Calculated properties

When rhombohedral antimony (space group R-3m, no. 166) (P = 8 GPa) is calculated with MACE-MPA-0 (machine-learned potential) (remark: doubtful; without LO-TO splitting), the highest-frequency Γ mode without LO–TO splitting is 80 1/cm. Measurements on Sb (R-3m) at ambient pressure find a highest zone-centre phonon of 150.8 cm⁻¹ (single crystal, 290 K, femtosecond pump-probe reflectivity).
When HgZnS2 (space group P63mc) is calculated with Stillinger-Weber (force field) (remark: without LO-TO splitting), the highest-frequency Γ mode without LO–TO splitting is 450 1/cm.
We ran PBEsol on yttrium orthoaluminate (space group R-3c, no. 167) (remark: without LO-TO splitting) and found that its highest-frequency Γ mode without LO–TO splitting is 763 1/cm.
When W2NbGe3Si3 (space group I4mm, no. 107) is calculated with PET-OMat-S (machine-learned potential) (remark: without LO-TO splitting), the highest-frequency Γ mode without LO–TO splitting is 393 1/cm.